First-principles data

HSE06 hybrid DFT run on La4FeSb2S10 (space group Pbcm), on the r2SCAN structure finished: calculated band gap = 2.02 eV [experiment: La4FeSb2S10 (phase not stated): optical gap = 1.0 eV]
DD-RSH-CAM with spin-orbit coupling run on AsSeI (space group P21/c), on the r2SCAN+rVV10 structure finished: calculated band gap = 2.15 eV
HSE06 hybrid DFT run on La2Ti2O7 (space group P21), on the r2SCAN structure finished: calculated band gap = 4.48 eV [experiment: optical gap = 4.0 eV]
HSEsol run on Ag7AsS6 (space group P213) finished: calculated band gap = 1.50 eV
AM05 run on LaPO4 (space group P21/c) finished: calculated band gap = 4.75 eV [experiment: band gap = 8.7 eV]
HISS run on cubic Sc2O3, on the r2SCAN structure finished: calculated band gap = 6.62 eV [experiment: band gap = 6.0 eV (cubic)]
HISS run on Tl4PbTe3 (space group I4/mcm), on the r2SCAN+rVV10 structure finished: calculated band gap = 0.44 eV [experiment: band gap = 0.19 eV (tetragonal, single crystal, ellipsometry / UV-vis diffuse reflectance)]
BEEF-vdW run on reedmergnerite (NaSi3BO8) finished: calculated band gap = 5.34 eV
CAM-B3LYP run on TlTaS3 (space group Pnma), on the r2SCAN structure finished: calculated band gap = 3.65 eV [experiment: optical gap = 0.78 eV (at an unstated temperature)]
PBE+U run on Ba3V4O13 (space group C2/c) (remark: it relaxed far from the starting structure) finished: calculated band gap = 3.02 eV
HSE06+D3 run on K3Ta2AsSe11 (space group Cc) finished: calculated band gap = 1.95 eV
BLYP run on trirutile ZnTa2O6 finished: calculated band gap = 2.84 eV [experiment: ZnTa2O6 (Pbcn): band gap = 4.36 eV]